PbCl$_2$ (space group No. 129) by r2SCAN meta-GGA → net magnetic moment μ 0.00 μ_B/atom
Ca$_3$NiGa$_3$Ge$_2$ (space group No. 189) by DFT (PBE) → volume 20.2 Å3/atom
α-NaAlO$_2$ by r2SCAN+rVV10 → formation enthalpy -2.84 eV/atom; vs experiment: NaAlO2 (Pna21): formation enthalpy -1133 kJ/mol (298 K)
Cu2S (space group P43212) by r2SCAN, at 300 K with vibrations → r2SCAN volume at 300 K including vibrational effects 14.84 Å3/atom; vs experiment: volume 15.02 Å³/atom (diffraction)
LuZrIr$_2$ (space group No. 225) by r2SCAN meta-GGA → theoretical bandgap 0.00 eV
ilmenite-type AgSbO$_3$ by r2SCAN+rVV10 with independent particles and HSE06's gap → ε$_∞$ (IPA) 4.08, polarization-dependent absorption edge shift 0.64 eV, theoretical maximum solar cell efficiency for a film 500 nm thick 17.4 %, absorption coefficient at 589 nm 0.89 per μm
thortveitite-type Sc$_2$Ge$_2$O$_7$ (space group No. 12) by G0W0@r2SCAN → minimum direct G0W0 band gap (r2SCAN starting point) 7.11 eV, minimum direct gap minus fundamental gap from G0W0 on top of r2SCAN 0.00 eV
Sr$_2$Cu$_2$CoO$_2$Se$_2$ (space group No. 139) by r2SCAN meta-GGA → formation enthalpy -1.52 eV/atom